Calculated properties

ilmenite TiNiO3 by r²SCAN → volume 10.0 A^3/atom [experimental value: volume = 10.11 Å³/atom (diffraction)]
Ba4Fe5O11 (P1) by r²SCAN+U → volume 15.9 A^3/atom
sodium lanthanum sulfide (NaLaS2) (No. 164) by r²SCAN+rVV10 → volume 25.9 A^3/atom
W4SiB4 (No. 71), spin polarisation off by PBE → volume 10.7 A^3/atom
ZnN2O6 (No. 148) by r²SCAN+rVV10 → volume 10.7 A^3/atom
sodium selenide (NaSe) (No. 194) by r²SCAN → volume 25.3 A^3/atom
zirconium niobium fluoride (ZrNbF6) (No. 225) by PBE → volume 18.8 A^3/atom
bismuth copper tungsten oxide (BiCuW2O8) (No. 2) by r²SCAN → volume 13.3 A^3/atom [experimental value: BiCuW2O8 (P1): volume = 13.12 Å³/atom (diffraction)]
copper titanium fluoride (CuTiF6) (No. 123) by r²SCAN → volume 15.2 A^3/atom
nickel oxide (Ni5O6) (No. 12) by r²SCAN+U → volume 10.2 A^3/atom
MgZrF6 (R-3) by r²SCAN+rVV10 → volume 13.7 A^3/atom
magnesium iridium boride (MgIr3B) (No. 221) by r²SCAN → volume 13.7 A^3/atom
BeNa2SiO4 (No. 20) by r²SCAN → volume 10.7 A^3/atom [experimental value: BeNa2SiO4 (Pca21): volume = 10.51 Å³/atom (diffraction)]
FeSr2SbO6 (No. 11) by r²SCAN+U → volume 12.5 A^3/atom
rubidium potassium cobalt oxide (RbKCoO3) (No. 11) by r²SCAN+U → volume 18.9 A^3/atom
Ba2TeO3 (Imm2) by r²SCAN+rVV10 → volume 20.0 A^3/atom